Mn₃Si (Pm3̄n) / DFT (PBEsol) (remark: doubtful) / GH: 112.0 GPa / E_Hill: 295.2 GPa / C12: 181.7 GPa / Hill-averaged Poisson ratio: 0.318 / longitudinal wave speed cL in a polycrystal: 7.501 km/s / shear sound speed (polycrystalline): 3.872 km/s
PS₂ (C2/m) / r²SCAN+D3(BJ) / reciprocal of the direction-averaged inverse hole effective mass: 0.331 m0
FePb₂C₆N₆ (P3̄) / DFT-LDA (remark: doubtful) / reciprocal of the direction-averaged inverse hole effective mass: 1.401 m0
Sc₂PtCu₂ (I4/mmm) / DFT (PBEsol) / volume: 15.7 Å3/atom
SrTiSb₂O₈ (C2/c) / DFT (PBEsol) / me*: 1.06 m0
VTaFe₄ (F4̄3m) / r2SCAN meta-GGA (remark: doubtful: the cells may be in different spin or electronic states, so their differences needn't come from the stated change) / mean density of states in a window of roughly ±0.2 eV centred on EF: 0.737 states/eV per atom / spin polarisation near the Fermi level: 40.81 % / GH: 107.5 GPa / E_Hill: 268.2 GPa / C11: 299.9 GPa / C12: 115.3 GPa
Mg4PdCu3 (P4/mmm) / SevenNet-0 (machine-learned potential) / bulk elastic modulus: 79 GPa
GdCr₂Ge₂ (I4/mmm), at the lattice parameters of NpCr₂Ge₂ / rMS-RPBEl / theoretical Eg: 0.00 eV
Ti8C2N3 (C2/m), +1.5% biaxial strain in the (001) plane, other dimensions held / r2SCAN meta-GGA / average nearest-neighbor distance ⟨dNN⟩: 2.102 Å / shortest N–neighbor distance in the first coordination shell: 2.092 Å / largest N–ligand distance in the first coordination shell: 2.128 Å
W5Mo4 (I4/mmm), +4.5% uniaxial strain along [110] / DFT (PBEsol) / mean density of states in a window of roughly ±0.2 eV centred on EF: 0.532 states/eV per atom / energy relative to the unstrained structure: 33.98 meV per atom / uniaxial stress σ (positive in tension): 15.22 GPa
Sc₃Ga₂Al₃P₈ (Cmm2), (001) biaxial strain, ε∥ = +1.6%, ε⊥ = 0 / DFT-LDA / reciprocal of the direction-averaged inverse hole effective mass: 1.511 m0
KAgPtF₆ (P312), (0001) biaxial strain, ε∥ = +2%, ε⊥ = 0 / r2SCAN meta-GGA / theoretical minimum direct band gap: 2.518 eV
MgAg₂ZrSe₄ (I4̄), (001) in-plane biaxial strain of +2.4% / DFT (PBEsol) / reciprocal of the direction-averaged inverse hole effective mass: 0.962 m0 / energy relative to the unstrained structure: 2.840 meV per atom / average of the two in-plane principal stresses (tension taken as positive): 0.715 GPa
Ni₃AuSn₂ (P6₃/mmc), (0001) in-plane biaxial strain of +0.75% / r2SCAN meta-GGA / a-axis lattice constant: 5.139 Å / lattice parameter c: 8.745 Å / mass per unit volume: 10.14 g/cm^3 / average nearest-neighbor distance ⟨dNN⟩: 2.594 Å / shortest Ni–neighbor distance in the first coordination shell: 2.569 Å / largest Ni–ligand distance in the first coordination shell: 2.642 Å
Sn₂SeTe, sheet, in-plane εxx = εyy = -1.2% / HSE12 / valence band maximum below the vacuum level: 4.09 eV
BaPd₃Ni₂ (P6/mmm) / HSE06 hybrid DFT / formation enthalpy: -0.21 eV/atom
CoFePdNi (P2/m) / PBEsol+SOC / mean density of states in a window of roughly ±0.2 eV centred on EF: 0.854 states/eV per atom / highest spin moment of any atom: 2.785 Bohr magnetons / largest single-atom μ_orb (magnitude): 0.077 Bohr magnetons
KLiCd₃O₄ (Cm) / HSE06 hybrid DFT / formation enthalpy: -1.24 eV/atom
Ga₃In₄As₄Sb₃ (R3m), (0001) in-plane biaxial strain of +2% / r2SCAN meta-GGA / a-axis lattice constant: 4.417 Å / lattice parameter c: 73.42 Å / mass per unit volume: 5.355 g/cm^3 / average nearest-neighbor distance ⟨dNN⟩: 2.585 Å / shortest In–neighbor distance in the first coordination shell: 2.649 Å / largest In–ligand distance in the first coordination shell: 2.841 Å
FeGaO₄ (I4₁md), (001) in-plane biaxial strain of +0.8% / HSE06 hybrid DFT / theoretical minimum direct band gap: 1.159 eV / highest spin moment of any atom: 2.637 Bohr magnetons
C10H12P2O4 (P-1), at 2 GPa / r²SCAN+D3(BJ) / me*: 1.35 m0
TiSe2 (P63mc), +0.8% biaxial strain in the (0001) plane / r²SCAN+D3(BJ) / volume: 22.4 Å3/atom [experimental value: unstrained TiSe2 (P-3m1): volume = 21.60 Å³/atom (diffraction)]
MgCd₃S₃Se (Fmm2) / WC / mean density of states in a window of roughly ±0.4 eV centred on EF: 0.175 states/eV per atom
Bi₂S₂Te (I4/mmm) / r2SCAN meta-GGA / a-axis lattice constant: 4.601 Å / lattice parameter c: 13.19 Å / mass per unit volume: 7.249 g/cm^3 / average nearest-neighbor distance ⟨dNN⟩: 2.935 Å